First-principles data

[PBEsol] ordered InSe₀.₅S₀.₅, isolated sheet: calculated minimum direct energy gap = 1.835 eV
[PBEsol] calcite-type VBO₃, (0001) biaxial strain, ε = +1%: magnetic moment per atom = 0.40 μB per atom [experiment: unstrained VBO3 (R-3c): net moment 0.362 μB/atom (from static magnetisation)]
[PBEsol] Hg₃Se₂Te (space group Imm2, No. 44): mean atomic volume = 30.8 Å³/atom
[rev-vdW-DF2] TaAsF (space group P3m1, No. 156) (remark: doubtful): lowest optical phonon frequency at Γ (imaginary shown as negative) = 63.65 cm^-1
[HSE06] zinc-blende GaN: calculated band gap Eg = 3.04 eV [experiment: band gap 3.3 eV (cubic)]
[GFN1-xTB (tight binding)] ordered Ge₀.₁₂₅Si₀.₈₇₅C (space group R3m, No. 160), uniaxial strain ε = -2% along [0001]: electron band mass = 0.61 m_0
[PBE+U] Na3Fe2F7 (space group I4/mmm): mean atomic volume = 14.1 Å³/atom
[LDA] V₂TaCN₂ (space group Amm2, No. 38), (001) biaxial strain, ε = -1.6%: density of states N(E) averaged over approximately EF ± 0.2 eV = 0.579 states/eV per atom
[MACE-MPA-0 (machine-learned potential)] ordered TiMoGe₁.₅Si₂.₅ (space group Amm2, No. 38): formation energy = -0.37 eV/atom
[PBE+D3(BJ)] SbBiNAs (space group R3m, No. 160): calculated band gap Eg = 0.00 eV
[PBE] strontium platinum palladium arsenide Sr₂PtPd₃As₄ (space group Cm, No. 8): mean atomic volume = 20.7 Å³/atom
[r2SCAN] ordered Sn₁.₅Ge₀.₅SiN₄ (space group Pm, No. 6), (100) biaxial strain, ε = -0.75%: energy difference ΔE with respect to the unstrained lattice = 1.441 meV atom⁻¹, half-trace of the in-plane stress tensor (compression negative) = -2.134 GPa
[MACE-MPA-0 (machine-learned potential)] BiSnSbTe₄ (space group I-4m2, No. 119): mean atomic volume = 35.1 Å³/atom
[r2SCAN] manganese nitride MnN (space group P6₃mc, No. 186), (0001) biaxial strain, ε = -1%: magnetic moment per atom = 1.06 μB per atom
[PBEsol] lithium tantalum oxide LiTaO₃ (space group Pnma, No. 62): electron band mass = 1.00 m_0
[PBE] In5P3As2 (space group I-4m2), +1% uniaxial strain along [100], other dimensions held: energy difference ΔE with respect to the unstrained lattice = 0.792 meV atom⁻¹, uniaxial tensile stress (negative in compression) = 0.945 GPa
[GW (G0W0@PBEsol)] SnC (space group P63mc), -2.4% uniaxial strain along [1-100]: calculated minimum direct energy gap = 1.344 eV
[r2SCAN+D3(BJ)] Mo₃VTe₂S₆ (space group Pm, No. 6), uniaxial strain ε = +1.6% along [100]: mean atomic volume = 20.0 Å³/atom
[PBE+D3(BJ)] ordered SnS₀.₂₅Se₁.₅Te₀.₂₅ (space group Pm, No. 6): mean atomic volume = 26.1 Å³/atom
[LDA] ordered Cd₀.₅Hg₀.₅Te (space group P3m1, No. 156), P3m1-ordered, unlike-pair fraction 38% (remark: doubtful: it includes the strain energy of another functional's geometry): formation energy = -0.21 eV/atom
[HSE06@PBE] ordered AlP₀.₅As₀.₅ (space group R3m, No. 160), (0001) biaxial strain, ε = +2.4%: calculated band gap Eg = 2.03 eV
[r2SCAN] ordered Mg₀.₅Zn₀.₅Zr₂O₅ (space group Amm2, No. 38): G_Hill = 57.29 GPa, VRH Young's modulus = 153.3 GPa, Poisson's ratio νH in the Hill approximation = 0.338, polycrystalline longitudinal sound velocity = 7.043 km s⁻¹, transverse acoustic velocity vT in polycrystalline form = 3.486 km s⁻¹
[PBEsol] ordered NbSe₀.₅Te₁.₅, isolated sheet: WF = 5.12 eV
[PBE+D3(BJ)] face-centered cubic Ba: mean atomic volume = 60.6 Å³/atom [experiment: Ba (Im-3m): volume 63.44 Å³/atom (300 K, diffraction)]
[PBEsol] PbPdCo2O4 (space group P2/m), +1.5% uniaxial strain along [010]: energy difference ΔE with respect to the unstrained lattice = 1.990 meV atom⁻¹, uniaxial tensile stress (negative in compression) = 3.860 GPa
[PBE+D3(BJ)] ordered H₂Mg₀.₅Zn₀.₅O₂ (space group C2/m, No. 12), uniaxial strain ε = +1.5% along [010]: lowest optical phonon frequency at Γ (imaginary shown as negative) = 142.1 cm^-1
[optB88-vdW] hexagonal V₂N, uniaxial strain ε = +1% along [11-20]: density of states N(E) averaged over approximately EF ± 0.2 eV = 0.564 states/eV per atom
[GFN1-xTB (tight binding)] ordered AlP₀.₆As₀.₄ (space group I-4m2, No. 119): G_Hill = 33.71 GPa, VRH Young's modulus = 86.93 GPa, elastic tensor component C11 = 121.8 GPa, elastic tensor component C12 = 30.02 GPa, elastic tensor component C13 = 54.34 GPa, elastic tensor component C33 = 98.41 GPa
[LDA] HgPb₅S₃Te₃ (space group P3m1, No. 156) (remark: doubtful: the gap is so narrow that the bands may be crossed or inverted): calculated band gap Eg = 0.08 eV
[PW91] RbLiTaNbO6 (space group R3m) (remark: doubtful: it includes the strain energy of another functional's geometry): formation energy = -2.64 eV/atom
[LDA] tungsten tin oxide WSnO₄ (space group P4/mmm, No. 123): calculated band gap Eg = 0.00 eV [experiment: WSnO4 (β, cubic, P213): band gap 2.6 eV]
[PBE] lanthanum tungsten oxide La₂WO₆ (space group R-3, No. 148): static k value = 19.1